First-principles data

[HSE06] Sc3Zn2Ga [P-3m1], +0.8% biaxial strain in the (0001) plane (remark: without LO-TO splitting): highest optical phonon frequency at Γ = 234 cm⁻¹
[PBEsol] ZrO2 (zirconia) [P42/nmc]: min. optical phonon freq. at Γ (imag. as negative) = 114.7 cm⁻¹, mean electronic dielectric constant ε∞ = 5.588, n∞ (orientational average) = 2.364, optical anisotropy Δn (ne − no) = -0.130; vs observed: electronic permittivity 4.9 (tetragonal, orientation average); ZrO2 (baddeleyite, P21/c): size of the birefringence 0.07 (greatest minus least index); ZrO2 (tetragonal, P42/nmc): refractive index 2.05 (film, visible region, approximate)
[r²SCAN] Ta8MnMo [P-1], at 7.5 GPa: maximum first-shell bond length around manganese = 2.689 Å, dilatation ΔV/V = -3.275 %
[LDA] B2PSb [P-4m2], +1.12% shear strain between [110] and [001]: theoretical direct band gap = 0.722 eV
[r2SCAN+rVV10] GaSb (gallium antimonide) [Fm-3m]: N(E) within ~0.2 eV of EF = 0.523 states/eV per atom, ⟨vF⟩ = 11.73 10⁵ m/s
[r2SCAN+rVV10] CdI2-type silicon disulfide, +1.2% shear strain between [11-20] and [0001]: mean nearest-neighbour (NN) spacing = 2.303 Å, shortest bond length from S to its first coordination sphere = 2.303 Å, maximum first-shell bond length around sulfur = 2.305 Å
[PBEsol on HSE06 bands + SOC] c-boron nitride, +3% shear strain between [110] and [001]: directionally averaged electron mobility at 300 K = 1171 cm²/Vs, direction-averaged hole drift mobility at 300 K = 484.4 cm²/Vs; vs observed: unstrained BN (F-43m): electron mobility 825 cm²/(V s) (295 K, Hall mobility, Hall effect); unstrained BN (cubic, F-43m): hole mobility 500 cm²/(V s) (300 K)
[PBEsol] BaReF6 [R-3]: incompressibility = 5 GPa